DFT results

With ωB97X, we obtain for wurtzite Si0.5Ge0.5 (6 GPa) a calculated band gap of 5.16 eV. When Si0.5Ge0.5 (alloy, amorphous) is measured, the optical gap is 1.43 eV (film, hydrogenated a-Si,Ge:H, about 50 at.% Ge, magnetron sputtered, Tauc plot).
With HSE06, we obtain for InGaZnO4 in R3m a calculated band gap of 2.96 eV. As measured, InGaZnO4 (R-3m) has a band gap of 3.27 eV (powder, optical gap).
With PBEsol, we obtain for Ga3NAs2 in P3m1 (at 6 GPa) a calculated band gap of 0.00 eV.
With HSE06, we obtain for Pb2CdSe2Te in Cm a calculated band gap of 0.77 eV.
Calculations on SrPbWO6 in P312 with HISS yield a calculated band gap of 3.48 eV.
Calculations on Ga7P5As2 in R3m (lattice parameters set to Al7P5As2 values) with DD-r2SCANH yield a calculated band gap of 1.98 eV.
Calculations on NaGaTe2 in I4/mcm with BEEF-vdW yield a calculated band gap of 0.21 eV.
Calculations on Li2SbTe in Amm2 with HSE06 yield a calculated band gap of 0.00 eV.
Calculations on BaCaMg2Au4Sn2 in C222 with HSE12s yield a calculated band gap of 0.00 eV.
With GAM, we obtain for BaMgPd2Zn2 in P-3m1 a calculated band gap of 0.00 eV.
With PBEsol, we obtain for KAgCl2 in R-3m a calculated band gap of 3.66 eV.
Calculations on Al2BP2As in P3m1 (-1% equibiaxial strain in (10-10)) with HSEsol yield a calculated band gap of 1.59 eV.
Calculations on PtFe2Ni in R-3m with HSE03 yield a calculated band gap of 0.00 eV.
With HSE06, we obtain for ordered Ge0.125Si0.875 in P3m1 a calculated band gap of 0.91 eV.
Calculations on BaPtSnGe2 in Fmm2 with HSE12s+SOC yield a calculated band gap of 0.00 eV.
With LDA, we obtain for GeSi5 in I-4m2 a calculated band gap of 0.45 eV.
Calculations on FeAl in Imma (+1% equibiaxial strain in (001)) with PBEsol+DMFT yield a calculated band gap of 0.00 eV. Experimentally, unstrained FeAl (Pm-3m) has a band gap of 0 eV (metallic, no gap).
With HSE06, we obtain for TiRu5Si4 in P4/mmm a calculated band gap of 0.00 eV.
With B3PW91, we obtain for BeS in P-3m1 a calculated band gap of 4.94 eV. Measurements on BeS (F-43m) find a band gap of 5.5 eV.
Calculations on In2SiBi2 in C2/m with PBEsol yield a calculated band gap of 0.00 eV.
Calculations on VTaO4 in F222 with N12 (remark: not the ground state) yield a calculated band gap of 0.00 eV.
With MS-B86bl, we obtain for MgYSiGe2 in P3m1 a calculated band gap of 0.00 eV.
Calculations on Sc2Se2Te in Immm with r2SCAN+rVV10 yield a calculated band gap of 0.90 eV.
With PBEsol, we obtain for MgGaAlSeS2Te in P1 (+1.6% equibiaxial strain in (001)) a calculated band gap of 2.05 eV.
With AM05, we obtain for Hf2SnSb3 in P-4m2 (+1.5% equibiaxial strain in (100)) a calculated band gap of 0.00 eV.
With AM05, we obtain for Ni8Al3C in P422 a calculated band gap of 0.00 eV.
Calculations on In2GaAlTe4 in C2 with evGW0@r2SCAN yield a calculated band gap of 1.37 eV.
Calculations on Rb2TiCl4Br2 in I4/mmm (+2.4% equibiaxial strain in (001)) with HSE06 yield a calculated band gap of 3.07 eV.
Calculations on ordered Sc0.5In0.5N in R3m ([0001] axis strained by +1.5%, remaining dimensions unchanged) with AM05 yield a calculated band gap of 1.22 eV.
With HSE06, we obtain for NaTlCdTe2 in C2/m a calculated band gap of 1.71 eV.
With PBEsol, we obtain for LaLu3N2Se2F2 in Cm (+0.5% equibiaxial strain in (010)) a calculated band gap of 1.50 eV.
Calculations on KNaPH in P3m1 with HSE06 yield a calculated band gap of 1.83 eV.